First-principles data

AlGa$_{2}$AsSb$_{2}$ (P3m1, no. 156), [0001] axis strained by +2.25%, remaining dimensions unchanged by DFT-r2SCAN (remark: without LO-TO splitting) → highest zone-center phonon frequency 320 cm-1
ScGeSe$_{3}$ (Cmc2$_{1}$, no. 36) by OFR2 → calculated band gap 0.00 eV
ZrHfS$_{2}$Te$_{2}$ (Cm, no. 8) by HSE06+D3(BJ) → volume 25.2 Å³/atom
ordered PtSe$_{1.5}$S$_{0.5}$ (P2/m, no. 10) by r²SCAN+D3(BJ) → volume 21.0 Å³/atom
Hf3ScPd2Au6 (I4mm) by vdW-DF-cx → calculated band gap 0.00 eV
Sc2AgGa (P4/mmm) by DFT-HSE06 → calculated band gap 0.00 eV
CaSrNI (R3m, no. 160) by PET-MAD-S 1.6 (machine-learned potential) → bulk modulus 49 GPa
MgSr$_{4}$AsP$_{7}$ (Cm, no. 8) by PET-OMAD-S (machine-learned potential) → shear modulus (Hill average) 32.41 GPa, Young's modulus (Hill average) 79.51 GPa, highest zone-centre vibration of the computed cell 471.9 cm⁻¹, energy of mixing from Sr5AsP7 and Mg5AsP7 in the Cm structure 5.612 meV/atom, Poisson's ratio (Hill average) 0.227, longitudinal speed of sound in a polycrystal 5.108 km/s
Mg6NPSb2 (Fm-3m) by GAM (remark: without LO-TO splitting) → highest zone-center phonon frequency 450 cm-1
KClF$_{6}$ (R-3, no. 148), under uniaxial strain of +0.75% in the [11-20] direction by r²SCAN+D3(BJ) → lowest optical phonon at the zone centre (negative if imaginary) 71.19 cm⁻¹, mean electronic relative permittivity 2.508, long-wavelength refractive index (mean over directions) 1.584
Cs$_{2}$GeCl$_{5}$Br (I4mm, no. 107) by PET-OMat-S (machine-learned potential) → volume 34.0 Å³/atom
Nb-W-Mo compound Nb$_{2}$W$_{3}$Mo$_{4}$ (P-3m1, no. 164) by PBEsol+SOC → density of states within about 0.2 eV of the Fermi level 0.482 states/eV per atom
Mn-W-V compound MnWV$_{4}$ (I-4m2, no. 119) by SevenNet-0 (machine-learned potential) → volume 13.7 Å³/atom
HgMgSi$_{2}$P$_{4}$ (I-4, no. 82) by r²SCANh → calculated smallest direct gap 2.300 eV
LiTcCl$_{6}$ (lithium technetium chloride) (C2/m, no. 12) by rVV10 → formation energy -1.06 eV/atom
Co-Au-Bi compound CoAuBi$_{3}$ (P2$_{1}$/m, no. 11), (001) in-plane biaxial strain of +2% by DFT-HSE06 (remark: without LO-TO splitting) → highest zone-center phonon frequency 220 cm-1
ordered In$_{0.25}$Al$_{0.75}$P (Amm2, no. 38), pressurized to 3 GPa by DSH → calculated band gap 2.10 eV
KTaO$_{3}$ (potassium tantalum oxide) (R-3, no. 148) by DFT-r2SCAN (remark: without LO-TO splitting) → highest zone-center phonon frequency 791 cm-1; vs experimental value: KTaO3 (Pm-3m): highest zone-centre phonon = 543 cm⁻¹ (powder, 300 K, infrared reflectivity)
Cd$_{2}$HgZnTe$_{4}$ (cadmium mercury zinc telluride) (R3m, no. 160) by DFT (LDA) → volume 32.0 Å³/atom
Al$_{4}$In$_{2}$P$_{5}$As (P3m1, no. 156) by B3PW91 → calculated band gap 2.23 eV
GaAlSrB$_{2}$O$_{7}$ (R3, no. 146), (0001) in-plane biaxial strain of +1.5% by DFT-PBEsol → energy relative to the unstrained cell 3.497 meV/atom, mean in-plane stress, positive in tension 2.621 GPa
Ca$_{3}$PbGa$_{4}$O$_{10}$ (calcium lead gallium oxide) (P1, no. 1) by DFT-PBEsol → formation energy -2.21 eV/atom
Na3MoO3F3 (R3), -4.5% biaxial strain in the (0001) plane, other dimensions held by r²SCAN+D3(BJ)-ATM → mean electronic relative permittivity 2.546, long-wavelength refractive index (mean over directions) 1.596, birefringence (extraordinary less ordinary index) -0.097
In$_{3}$Al$_{3}$P$_{5}$Bi (P3m1, no. 156) by DFT (LDA) → density of states within about 0.4 eV of the Fermi level 0.142 states/eV per atom